1. rhombohedral MgZnO2 (R-3m): DFT-LDA atomic volume 9.2 Å3/atom
2. tetragonal Al6P5As (P-4m2), at 4 GPa: PET-OMat-S (machine-learned potential) atomic volume 20.3 Å3/atom
3. monoclinic Fe2CoCu (P2/m): PET-OMat-S (machine-learned potential) atomic volume 11.5 Å3/atom
4. Pd (Fm-3m): PET-OMat-S (machine-learned potential) atomic volume 15.3 Å3/atom [experiment: volume = 14.75 Å³/atom (diffraction)]
5. tetragonal Sr2InVO6 (P4/mmm): PET-OMAD-S (machine-learned potential) atomic volume 12.7 Å3/atom
6. monoclinic HfZr3O8 (C2/m): DFT (PBEsol) atomic volume 10.8 Å3/atom
7. trigonal In3AlN4 (P3m1): SevenNet-l3i5 (machine-learned potential) atomic volume 14.7 Å3/atom
8. ZrS2 (P63mc): PBE+D3(BJ) atomic volume 22.1 Å3/atom
9. rhombohedral PbBi6Te10 (R-3m), -0.75% biaxial strain in the (0001) plane: GFN1-xTB (tight binding) atomic volume 30.3 Å3/atom [experiment: unstrained PbBi6Te10 (R-3m): volume = 33.75 Å³/atom (diffraction)]
10. hexagonal HfRhGe (P-62m): SevenNet-l3i5 (machine-learned potential) atomic volume 16.7 Å3/atom
11. hexagonal In6GeS (P-6m2), at 2 GPa: DFT-LDA atomic volume 27.4 Å3/atom
12. Ta7W (Im-3m), +4.5% biaxial strain in the (001) plane: MACE-MPA-0 (machine-learned potential) atomic volume 18.5 Å3/atom